When IrFeCaSi2 (I-4m2, No. 119) is calculated with r2SCAN, the average volume per atom is 16.2 Å^3/atom.
We ran r2SCAN+rVV10 on Pt3Ba5Sb (R3m, No. 160) and found that its average volume per atom is 37.5 Å^3/atom.
We ran r2SCAN on GaY (Pm-3m, No. 221) and found that its average volume per atom is 22.7 Å^3/atom. Measurements on GaY (Cmcm) find a volume of 23.79 Å³/atom (diffraction).
When ordered Mg0.6Zn0.4F2 (C2/m, No. 12) is calculated with r2SCAN, the average volume per atom is 11.4 Å^3/atom.